GeSi2O6 (C2), +1% (001) biaxial strain | PBEsol | mean atomic volume: 13 Å³ per atom
AuTlCl4 (C2/m) | PBE+D3(BJ) | mean atomic volume: 27 Å³ per atom [observed: AuTlCl4 (C2/c): volume = 28.26 Å³/atom (diffraction)]
orthorhombic YAlO3 | PBEsol | mean atomic volume: 10 Å³ per atom [observed: YAlO3 (P63/mmc): volume = 12.34 Å³/atom (diffraction)]
WTi3C4 (R-3m), -2% (0001) biaxial strain | PET-OMat-S (machine-learned potential) | mean atomic volume: 10 Å³ per atom
ZrRuSi (P-62m), +1% (11-20) biaxial strain | PBEsol | mean atomic volume: 16 Å³ per atom [observed: unstrained ZrRuSi (P-62m): volume = 15.78 Å³/atom (diffraction)]
Fe7Ge4 (P-6m2), +0.5% (11-20) biaxial strain | PBE | mean atomic volume: 13 Å³ per atom
MnTe (P63/mmc) | PBEsol | mean atomic volume: 21 Å³ per atom [observed: MnTe (Fm-3m): volume = 26.73 Å³/atom (diffraction)]
HfOs (Pm-3m) | rev-vdW-DF2 | mean atomic volume: 17 Å³ per atom [observed: volume = 16.99 Å³/atom (diffraction)]
ScN (Fm-3m), under uniaxial strain of -1% in the [111] direction | MACE-MPA-0 (machine-learned potential) | mean atomic volume: 11 Å³ per atom [observed: unstrained ScN (Fm-3m): volume = 10.94 Å³/atom (diffraction)]
SnSiGe2 (C2/m), -2% (001) biaxial strain | PET-OMat-S (machine-learned potential) | mean atomic volume: 25 Å³ per atom
IrCo2CuAl2 (P-4m2) | PBEsol (remark: not the ground state) | mean atomic volume: 15 Å³ per atom
Zr3Ag3Zn2 (Pmm2) | PBEsol | mean atomic volume: 18 Å³ per atom
K2RbBiBr6 (Fm-3m) | PET-MAD-S 1.6 (machine-learned potential) | mean atomic volume: 44 Å³ per atom
HfSnS4 (Cmmm) | PBEsol | mean atomic volume: 23 Å³ per atom
WGe (P-6m2) | r2SCAN | mean atomic volume: 16 Å³ per atom
Ta5NbN6 (Cm), +0.5% (010) biaxial strain | PET-OMat-S (machine-learned potential) | mean atomic volume: 12 Å³ per atom